Simulation summary

* ordered TlI0.5Br0.5 [No. 123]: SevenNet-0 (machine-learned potential) lowest zone-center optical phonon frequency (negative if imaginary) -43.17 cm⁻¹
* ZrNbN2 [P4/mmm]: MACE-MPA-0 (machine-learned potential) lowest zone-center optical phonon frequency (negative if imaginary) -27.17 cm⁻¹
* ZnIn2S4, sheet: DFT-PBE lowest zone-center optical phonon frequency (negative if imaginary) 20.40 cm⁻¹
* TiSn3S8 [No. 166]: PW91 lowest zone-center optical phonon frequency (negative if imaginary) -71.29 cm⁻¹
* Janus SnSSe [P3m1]: optB88-vdW lowest zone-center optical phonon frequency (negative if imaginary) 134.0 cm⁻¹
* cubic NaTaO3, +3% biaxial strain in the (001) plane: SevenNet-0 (machine-learned potential) lowest zone-center optical phonon frequency (negative if imaginary) -210.6 cm⁻¹
* PdAg4Cd2Au [R-3m]: MACE-MPA-0 (machine-learned potential) lowest zone-center optical phonon frequency (negative if imaginary) 48.62 cm⁻¹
* HfNb3Si4 [No. 59]: PET-OMAD-S (machine-learned potential) lowest zone-center optical phonon frequency (negative if imaginary) -59.64 cm⁻¹
* RuSi2 [No. 225]: DFT (LDA) lowest zone-center optical phonon frequency (negative if imaginary) 265.6 cm⁻¹
* CaF2 [No. 225]: AM05 lowest zone-center optical phonon frequency (negative if imaginary) 237.6 cm⁻¹, mean clamped-ion dielectric constant 2.297, polarization-averaged long-wavelength refractive index 1.516, birefringence Δn (n_e − n_o) 0.000; vs experimental value: electronic permittivity 2.02 (295 K, infrared reflectivity), refractive index 1.434 (fluorspar, at 589 nm); CaF2 (Fm-3m): size of the birefringence 0.0025 (evaporated film, from columnar microstructure, optic axis normal to film)
* Pb2TiMnO6 [P4/mmm]: SevenNet-l3i5 (machine-learned potential) lowest zone-center optical phonon frequency (negative if imaginary) -107.4 cm⁻¹
* Sc2GaN3 [No. 71]: DFT-PBEsol lowest zone-center optical phonon frequency (negative if imaginary) 95.44 cm⁻¹
* B4NP3 [No. 25]: GFN1-xTB (tight binding) lowest zone-center optical phonon frequency (negative if imaginary) 241.4 cm⁻¹
* SiO2 [No. 152], +3.6% biaxial strain in the (0001) plane: DFT-r2SCAN lowest zone-center optical phonon frequency (negative if imaginary) 108.1 cm⁻¹, mean clamped-ion dielectric constant 2.307, polarization-averaged long-wavelength refractive index 1.519, birefringence Δn (n_e − n_o) -0.003; vs experimental value: unstrained SiO2 (quartz (amethyst), P3121): size of the birefringence 0.009 (single crystal); unstrained SiO2 (quartz, P3121): refractive index 1.544 (optical frequencies); unstrained SiO2 (α-quartz, P3121): electronic permittivity 2.4
* PtS2 [No. 164], +1.6% biaxial strain in the (0001) plane: DFT (LDA) lowest zone-center optical phonon frequency (negative if imaginary) 287.5 cm⁻¹
* In4BP3Sb2 [No. 160]: PET-MAD-S 1.6 (machine-learned potential) lowest zone-center optical phonon frequency (negative if imaginary) 30.29 cm⁻¹
* La2TaNbO8 [C2]: MACE-MPA-0 (machine-learned potential) lowest zone-center optical phonon frequency (negative if imaginary) 76.92 cm⁻¹
* In2AlP3 [P3m1], on the lattice of In2AlAs3: DFT-r2SCAN lowest zone-center optical phonon frequency (negative if imaginary) 56.72 cm⁻¹
* SrCN2 [No. 166], on the lattice of CaCN2: DFT-PBEsol lowest zone-center optical phonon frequency (negative if imaginary) 280.2 cm⁻¹
* In2AlAsSb2 [No. 44], -1.5% biaxial strain in the (001) plane: DFT-PBE lowest zone-center optical phonon frequency (negative if imaginary) 36.81 cm⁻¹
* ordered Ge0.625Si0.375 [No. 156], at 4 GPa: GFN1-xTB (tight binding) lowest zone-center optical phonon frequency (negative if imaginary) 40.89 cm⁻¹
* InGaGe [No. 194]: DFT-PBEsol lowest zone-center optical phonon frequency (negative if imaginary) -86.66 cm⁻¹
* ordered Sc0.75Al0.25N [No. 65], -1% uniaxial strain along [001]: DFT-r2SCAN lowest zone-center optical phonon frequency (negative if imaginary) 174.9 cm⁻¹
* ordered Sc0.5In0.5N [No. 166]: DFT-PBE lowest zone-center optical phonon frequency (negative if imaginary) 123.2 cm⁻¹